Experiment gives Bi2O3 (P-421c) a volume of 16.91 Å³/atom (diffraction). With r²SCAN, we obtain for bismuth(III) oxide [R3m, No. 160] a V/N of 25.0 Å^3/atom.

With r²SCAN, we obtain for AsNiSc [F-43m, No. 216] a relative energy of the ZrBeSi-type structure of 54 meV per atom.

With r²SCAN, we obtain for N2TaZn [Fd-3m, No. 227] a total magnetic moment per atom of 0.00 μ_B/atom.

With r²SCAN, we obtain for MnZn2 [I4/mmm, No. 139] (remark: the magnetic order is undecided) a largest site-resolved magnetic moment of 3.84 μB, a magnetization of 1.03 T, a spin polarization ratio at the Fermi energy (absolute value) of 30 % and an energy by which FM order is favored over the best competing order of 8 meV per magnetic atom.

With r²SCAN, we obtain for Ag5SrTi3 [Pmma, No. 51] an enthalpy of formation of -0.10 eV/atom.

Calculations on Mo2O7Zr [P2_1/c, No. 14] with r2SCAN+rVV10 yield a formation energy with respect to competing phases of 34 meV per atom.

Experimentally, CuMnO2 (C2/m) has a volume of 11.38 Å³/atom (diffraction). With r2SCAN+U, we obtain for CuMnO2 [C2/c, No. 15] a V/N of 11.4 Å^3/atom.

Calculations on Ru3Ta [Pm-3m, No. 221] with r²SCAN yield a G of 137 GPa and an E-modulus of 358 GPa.

Calculations on GaO6Ti3 [P-1, No. 2] with r2SCAN+U (remark: the magnetic order is undecided) yield a largest site-resolved magnetic moment of 0.55 μB, a magnetization of 0.12 T, a spin polarization ratio at the Fermi energy (absolute value) of 72 % and an energy by which FM order is favored over the best competing order of 1 meV per magnetic atom.

Calculations on Li2Si2O5·10H2O [Cc] with r2SCAN+rVV10 yield a density of 1.51 g/cm³, a formation energy with respect to competing phases of 26 meV per atom and an atomisation energy per atom of 4.08 eV/atom.

With r2SCAN+U, we obtain for GaO6Sc2Ti [Pbcm, No. 57] a V/N of 10.8 Å^3/atom.

With r²SCAN, we obtain for GaMn3V4 [Im-3m, No. 229] an incompressibility of 101 GPa.

Calculations on H12Mg3Rh2 [P-3, No. 147] with r²SCAN yield a relative mass loss Δm/m0 for the first H2 release step of 1.73 %.

With G0W0 from r2SCAN, we obtain for Al2BeN4Si [Pc, No. 7] a calculated Eg^dir (G0W0+SOC) of 7.29 eV and a calculated minimum direct gap minus fundamental gap from G0W0 with spin-orbit coupling of 0.00 eV.

With r2SCAN+rVV10, we obtain for BiMnRhSe4 [P21/c] a calculated min. direct gap of 0.48 eV.

Calculations on CO5Zn3 [C2, No. 5] with r2SCAN+rVV10 yield a total magnetic moment per atom of 0.00 μ_B/atom.

With r2SCAN+rVV10, we obtain for Pt2ZrSe4 [P-3m1] (no spin) a V/N of 22.4 Å^3/atom.

With r2SCAN+U, we obtain for ferric arsenate [I4_1md, No. 109] a total magnetic moment per atom of 0.00 μ_B/atom.

Calculations on GdBi3O6 [I-42m] with r2SCAN+rVV10 yield a density of 8.66 g/cm³, a formation energy with respect to competing phases of 16 meV per atom and an atomisation energy per atom of 4.86 eV/atom.

With GW (G0W0 from HSE06), we obtain for GaMg2N4Sb [Pmn2_1, No. 31] a calculated energy gap of 3.34 eV.

Calculations on B3W3Zr2 [P2_1/m, No. 11] with r²SCAN yield a V/N of 13.1 Å^3/atom.

With r²SCAN, we obtain for GaHf3In2 [P2_1, No. 4] a calculated energy gap of 0.00 eV.

With r2SCAN+rVV10, we obtain for Cu2FPS4Sn [Cmc2_1, No. 36] a V/N of 18.0 Å^3/atom.

Calculations on the (110) Fe5PbY12 surface [Immm, No. 71] with LDA yield a workfunction of 3.23 eV.